DFT results

* orthorhombic AuNaO (space group Cmme, #67): revPBE theoretical band gap 1.7 eV
* hexagonal MoTaN2Cl2 (space group P-6m2, #187): DFT (LDA) theoretical band gap 0.0 eV
* Mo2S3Se (space group Pmn21): GFN1-xTB (tight binding) (remark: doubtful: it relaxed to a cell whose proportions differ from the given one's by over 8%) theoretical band gap 1.1 eV; vs experiment: Mo2S3Se (alloy, P63/mmc): optical gap 1.79 eV (1 layer, photoluminescence)
* ScTaO4 (space group Cmc21), +2% biaxial strain in the (001) plane: revPBE theoretical band gap 3.2 eV
* K5AgTe3 (space group P-62m): r²SCANh theoretical band gap 2.1 eV
* MoSeTe (space group P63mc), -0.5% biaxial strain in the (0001) plane: B3PW91 theoretical band gap 1.4 eV
* layered hexagonal ScN: HSEsol theoretical band gap 1.4 eV; vs experiment: ScN (Fm-3m): band gap 0.9 eV
* MgCdF4 (space group Cmmm), +0.5% biaxial strain in the (001) plane: HSE06@PBE theoretical band gap 6.3 eV
* Ta2S5 (space group Pbam): DFT (PBEsol) theoretical band gap 0.6 eV
* monoclinic Al4ScYN6 (space group Cm, #8), under biaxial strain of +0.75% in the (001) plane: DFT (r2SCAN) theoretical band gap 1.8 eV
* rhombohedral Bi2Te3 (space group R-3m, #166), under biaxial strain of -2.25% in the (0001) plane: PBE+D3(BJ) theoretical band gap 0.4 eV; vs experiment: unstrained Bi2Te3 (tetradymite-type, R-3m): band gap 0.13 eV (300 K)
* ScInO3 (space group R3c): HSEsol theoretical band gap 4.3 eV